orthorhombic AlCoMoRu [Pmmm] by DFT-HSE06 (remark: without LO-TO splitting) -> highest phonon wavenumber at q = 0 (without LO–TO splitting) 350 cm^-1
hexagonal cesium nickel fluoride [P6_3/mmc], spins ferromagnetic by DFT-r2SCAN -> V/N 17.5 Å^3/atom [lab value: CsNiF3 (P63/mmc): volume 17.60 Å³/atom (diffraction)]
tetragonal CdGeLi2Te4 [I-42m] by DFT-PBEsol -> direction-averaged hole mass m_h (harmonic mean) 0.286 m_0
rhombohedral Ni3O7Zn [R-3], +2% biaxial strain in the (0001) plane by DFT-HSE06 -> computed lowest direct band-gap energy E_dir 2.517 eV, ΔE vs. the undeformed cell 9.348 meV/atom, mean biaxial stress (tension positive) 7.422 GPa
Zn5SeTe4 [I-4] by SevenNet-0 (machine-learned potential) -> wavenumber of the lowest-lying optical phonon at the Brillouin zone centre (negative if imaginary) 52.30 cm^-1
monoclinic BaCs2Se4Zn2 [C2/m] by BEEF-vdW -> electron band mass 0.25 m_0
trigonal As4Se7Sn [P-3m1] by r2SCAN0 -> computed band-gap energy 1.07 eV
tetragonal Cu2MoTe4 [I-42m] by rev-vdW-DF2 -> K_0 27 GPa